Computed values

formula; symmetry; system; experiment; functional; result
tetragonal Sr2RuSnO6; P4/mmm, no. 123; -; -; DFT-PBEsol; "electronic density of states near the Fermi level (within about 0.2 eV) 0.412 states/eV per atom; largest single-site spin moment (m_max) 0.000 Bohr magnetons"
antiperovskite Sc3BPb; -; +3% shear strain between [110] and [001]; -; WC; electronic density of states near the Fermi level (within about 0.2 eV) 0.277 states/eV per atom
Al2PCl; R-3m; -; -; DFT-r2SCAN; electronic density of states near the Fermi level (within about 0.2 eV) 0.379 states/eV per atom
gamma-TiCu; P4/nmm; +1.5% biaxial strain in the (110) plane, other dimensions held; -; DFT-PBEsol; "electronic density of states near the Fermi level (within about 0.2 eV) 0.616 states/eV per atom; ⟨vF⟩ 3.755 10⁵ m/s; ΔE vs. the undeformed cell 6.015 meV/atom; half-trace of the in-plane stress tensor (compression negative) 4.791 GPa"
tetragonal PtNi; P4/nmm, no. 129; on the lattice of RuNi; unstrained Ni0.5Pt0.5 (alloy, Fm-3m): ordered moment 0.28 μB (for Ni, magnetic diffuse neutron scattering); DFT-PBE; "electronic density of states near the Fermi level (within about 0.2 eV) 1.409 states/eV per atom; ⟨vF⟩ 2.923 10⁵ m/s; spin polarisation of the electronic states near the Fermi level -41.71 %; largest single-site spin moment (m_max) 0.665 Bohr magnetons; Drude ħω_p (rms average over x, y and z) 6.683 eV; in-plane Drude plasma frequency 7.059 eV"
tetragonal Ca3Hf3Ge2C2; P-4m2, no. 115; -; -; SCAN; electronic density of states near the Fermi level (within about 0.2 eV) 0.475 states/eV per atom
tetragonal LaYTi2O6; P4/mmm, no. 123; -; -; RPBE; electronic density of states near the Fermi level (within about 0.2 eV) 0.425 states/eV per atom
Co; Fm-3m; at 5 GPa; Co (cubic close-packed (fcc), nanocrystalline, Fm-3m): ordered moment 1.8 μB (film, 21.6 nm, for Co, 300 K, SQUID magnetometry); DFT-r2SCAN; "electronic density of states near the Fermi level (within about 0.2 eV) 0.654 states/eV per atom; ⟨vF⟩ 5.357 10⁵ m/s; spin polarisation of the electronic states near the Fermi level -62.17 %; largest single-site spin moment (m_max) 1.857 Bohr magnetons"
trigonal TaWC; P3m1, no. 156; -; -; DFT-r2SCAN; "electronic density of states near the Fermi level (within about 0.2 eV) 0.324 states/eV per atom; ⟨vF⟩ 6.893 10⁵ m/s"
NbSTe; R3m; -; -; DFT (LDA); "electronic density of states near the Fermi level (within about 0.2 eV) 1.054 states/eV per atom; ⟨vF⟩ 2.093 10⁵ m/s"
trigonal RuNi; P3m1, no. 156; -; -; rSCAN; electronic density of states near the Fermi level (within about 0.2 eV) 1.265 states/eV per atom
Au; Im-3m; -; -; DFT-PBEsol; "electronic density of states near the Fermi level (within about 0.2 eV) 0.285 states/eV per atom; ⟨vF⟩ 13.96 10⁵ m/s; stiffness matrix element C11 165.7 GPa; stiffness matrix element C12 176.3 GPa; stiffness matrix element C44 73.38 GPa"
hexagonal NbN; P63mc, no. 186; -; -; DFT-PBE; "electronic density of states near the Fermi level (within about 0.2 eV) 0.292 states/eV per atom; ⟨vF⟩ 3.271 10⁵ m/s"
HfSeTe; -; 2D slab, +0.75% biaxial strain in its plane; -; PW91; electronic density of states near the Fermi level (within about 0.2 eV) 0.200 states/eV per atom
rhombohedral TiNbC2; R-3m, no. 166; -; -; AM05; "electronic density of states near the Fermi level (within about 0.2 eV) 0.321 states/eV per atom; ⟨vF⟩ 6.076 10⁵ m/s"
tetragonal CrFeB2; I41md, no. 109; -; -; revPBE; "electronic density of states near the Fermi level (within about 0.2 eV) 0.535 states/eV per atom; spin polarisation of the electronic states near the Fermi level -14.35 %; largest single-site spin moment (m_max) 1.615 Bohr magnetons"